When monoclinic Al₄PbO₇ [C2/c, monoclinic] (compare: mixture) is calculated with RPBE against the same mixture relaxed again, the E_RPBE(compound) − E_RPBE(competing-phase mixture) is -50 meV per atom.

When the (311̄) surface plane of monoclinic Ti₃La₂O₉ [C2/m, monoclinic] is calculated with HSE06, as a correction to r²SCAN+rVV10 (remark: from the mean of two faces 1.8 eV apart; a learned potential puts a cut that couldn't be used 0.09 J/m² lower; the crystal distorts in a learned potential), the ionization energy I from DFT-HSE06 is 6.35 eV and the HSE06 electron affinity of the most stable surface is 2.77 eV.

When monoclinic Ta₂HfZnO₈ [P2, monoclinic] is calculated with HSE06, the heat of formation is -2.89 eV/atom.

We ran r2SCAN on monoclinic TaPa₂AlN₆ [P2₁/c, monoclinic] and found that its mass density is 10.58 g/cm3, its E_hull (compound itself excluded from the hull) is 81 meV per atom and its cohesive energy of the solid is 6.91 eV/atom.

We ran r2SCAN on cubic NaNbO₃ (sodium metaniobate) [Fd3̄m, cubic] and found that its mass density is 3.86 g/cm3, its E_hull (compound itself excluded from the hull) is 118 meV per atom and its cohesive energy of the solid is 5.83 eV/atom. As measured, NaNbO3 (natroniobite) has a density of 4.4 g/cm³ (natural mineral, specific gravity).

We ran HSE06 on Ca5CuV3O13 [P63/m] and found that its theoretical energy gap is 3.32 eV.

When the (0001) surface plane of hexagonal ZnAg₃ [P6₃/mmc, hexagonal] is calculated with r2SCAN, the workfunction is 4.57 eV.

When the (01-15) surface of Hg7Zn8MnSe8S8 [R3m] is calculated with r²SCAN+rVV10, the surface energy σ is 0.55 J/m².

We ran G0W0 from r²SCAN on monoclinic H₄OCdCl₃F [C2/m, monoclinic] and found that its theoretical G₀W₀ quasiparticle band gap is 6.02 eV.

We ran r2SCAN on monoclinic MgAg₂GeO₄ [C2/m, monoclinic] and found that its mass density is 6.54 g/cm3, its E_hull (compound itself excluded from the hull) is -18 meV per atom and its cohesive energy of the solid is 4.38 eV/atom.

We ran r²SCAN+rVV10 on trigonal In₂Si₉C₉O₄ [P3m1, trigonal] (nonmagnetic calculation) and found that its mass density is 4.19 g/cm3 and its cohesive energy of the solid is 6.10 eV/atom.

We ran r2SCAN on orthorhombic Sc₂GeTe [Cmcm, orthorhombic] and found that its G is 39 GPa and its elastic modulus is 98 GPa.

We ran HSE06 on monoclinic Gd₃K₃O₅NH [C2/m, monoclinic] (remark: the magnetic order is undecided) and found that its largest atom-resolved magnetic moment is 6.91 μ_B, its μ0M is 0.00 T and its energy advantage of parallel spin alignment over the best alternative arrangement is -2 meV per magnetic atom.

When the (100) surface plane of orthorhombic PrAlO₃ (praseodymium orthoaluminate) [Imma, orthorhombic] is calculated with r2SCAN, the surface energy σ is 1.77 J/m².

We ran r2SCAN on BaPdGe [P213] and found that its G is 21 GPa and its elastic modulus is 58 GPa.

When the (101) surface plane of tetragonal ordered SrPbTe₀.₅Se₁.₅ [I4/mmm, tetragonal] is calculated with r²SCAN+rVV10, the surface energy σ is 0.53 J/m².

When rhombohedral Sn₂TeI₂ [R3̄m, rhombohedral] is calculated with rev-vdW-DF2, the magnetic moment per atom is 0.00 μ_B/atom.

When orthorhombic AlCo₃Fe₇Mn [Pmm2, orthorhombic] is calculated with r2SCAN, the mass density is 7.61 g/cm3, the E_hull (compound itself excluded from the hull) is 25 meV per atom, the cohesive energy of the solid is 4.64 eV/atom and the electronic DOS g(EF) is 0.41 per eV per atom.

When A15 AlMo₃ [Pm3̄n, cubic] is calculated with PBEsol, the mass density is 8.78 g/cm3, the E_hull (compound itself excluded from the hull) is -130 meV per atom and the electronic DOS g(EF) is 0.42 per eV per atom. Experimentally, it has a density of 8.2 g/cm³.

When rhombohedral TiMgBiLaO₆ [R3, rhombohedral] is calculated with r2SCAN, the theoretical energy gap is 3.39 eV.

We ran HSE06 on cubic perovskite MgAgF₃ and found that its theoretical direct gap Eg^dir is 4.95 eV and its theoretical electronic band gap Eg with SOC included is 4.07 eV.

When hexagonal ZrTe₂ (zirconium(IV) telluride) [P6₃mc, hexagonal] is calculated with r²SCAN+D4, the volume per atom is 32.2 Å3/atom.

When rhombohedral Sc₆B₈NF [R3m, rhombohedral] is calculated with r2SCAN, the magnetic moment per atom is 0.00 μ_B/atom.

We ran the study of a defect in HSE06 (with r²SCAN's lattice and size correction) on interstitial hydrogen in tetragonal ordered In₀.₅Al₀.₅Sb [I4̄2d, tetragonal] and found that its EC − ED (HSE06) is 0.50 eV, its defect acceptor charge transition level (CTL) relative to EV from the HSE06 hybrid functional is 0.72 eV, its deepest defect transition level measured from the nearer of the VBM and CBM (HSE06) is 0.50 eV and its H⁺ interstitial formation energy at the valence band edge with respect to gas-phase H₂ (HSE06 hybrid functional) is 1.26 eV.

When trigonal Al₁₁Pd₈ [P3m1, trigonal] is calculated with r2SCAN, the heat of formation is -0.71 eV/atom.

When Ca3Pb3Bi6Te16 [R-3m] is calculated with r²SCAN+rVV10, the G is 9 GPa and the elastic modulus is 25 GPa.

We ran r2SCAN on ZnSnP2 [Pmc21] and found that its mass density is 4.52 g/cm3, its E_hull (compound itself excluded from the hull) is 11 meV per atom and its cohesive energy of the solid is 3.14 eV/atom. When ZnSnP2 (chalcopyrite, I-42d) is measured, the density is 4.527 g/cm³ (X-ray).

We ran r2SCAN on RbTi5N6 [P-3m1] and found that its heat of formation is -1.63 eV/atom.

We ran r2SCAN on triclinic In₁₆AuBa₂₄P₃₁ [P1, triclinic] and found that its bulk modulus is 43 GPa.

We ran HSE06, as a correction to r²SCAN on the (010) surface of Cd(OH)F [P212121] (against: Si) (remark: edges about 1.0 eV higher on a face of like energy) and found that its ionization energy I from DFT-HSE06 is 8.16 eV and its HSE06 electron affinity is 4.37 eV.

When HfGeO4 [P21/c] is calculated with r2SCAN, the volume per atom is 10.9 Å3/atom. Measurements on HfGeO4 (I41/a) find a volume of 10.34 Å³/atom (diffraction).

We ran r²SCAN+rVV10 on AuAl3As2Te2 [P-4m2] and found that its mass density is 5.44 g/cm3, its E_hull (compound itself excluded from the hull) is 57 meV per atom and its cohesive energy of the solid is 3.69 eV/atom.